DFT results

## tetragonal Co₈In (I4/mmm), (001) facet, t_film = 3.6 Å
HSE results
computed band gap Eg: 0.00 eV

## tetragonal CuGe₂Hf (P4/nmm), (100) facet, t_film = 7.5 Å
vdW-DF3-opt1 results
computed band gap Eg: 0.00 eV
experimental value: bulk CuGe2Hf (P4/nmm): band gap 0 eV (a metal, no gap)

## rhombohedral Ag₃As₂K₃ (R3̄m)
PBEsol+D3 results
computed band gap Eg: 0.94 eV

## hexagonal SnZr₂ (P6₃/mmc)
DFT-LDA results
computed band gap Eg: 0.00 eV

## monoclinic Al₂Au₅Zn₂ (C2/m), (001) facet, t_film = 15.5 Å
HSE results
computed band gap Eg: 0.00 eV

## orthorhombic ordered PbS₀.₂Se₀.₄Te₀.₄ (Immm)
HSE results
computed band gap Eg: 0.74 eV

## rhombohedral Co₄Ga₃Mg (R3̄m)
GGA-PBEsol results
computed band gap Eg: 0.00 eV

## tetragonal Ta₃W₄ (I4/mmm), (101) facet, t_film = 9.5 Å
HSE results
computed band gap Eg: 0.00 eV

## tetragonal AlMo (P4/nmm)
SOGGA results
computed band gap Eg: 0.00 eV

## monoclinic CuGe₂Sc₂ (C2/m)
r²SCAN results
computed band gap Eg: 0.00 eV

## hexagonal Ge₂Mn₃SiZr₃ (P6̄2m), (101̄0) facet, t_film = 5.7 Å
HSE results
computed band gap Eg: 0.00 eV

## tetragonal CN₄Ti₅ (I4/mmm), (110) facet, t_film = 8.4 Å
HSE results
computed band gap Eg: 0.00 eV

## orthorhombic AgCu₆ (Immm), (010) facet, t_film = 5.2 Å
HSE results
computed band gap Eg: 0.00 eV

## SrLaGe4 (I-4m2)
HSE results
computed band gap Eg: 0.00 eV

## trigonal H₂S₂Sr (P3̄m1), 2D form, 4L
r²SCAN+D4 results
computed band gap Eg: 4.08 eV

## Au₂CaMg, thin (101̄0)-oriented layer, around 9 Å in thickness, indices relative to the ordered structure's axes, outermost Au exchanged for Cu
HSEsol results
computed band gap Eg: 0.00 eV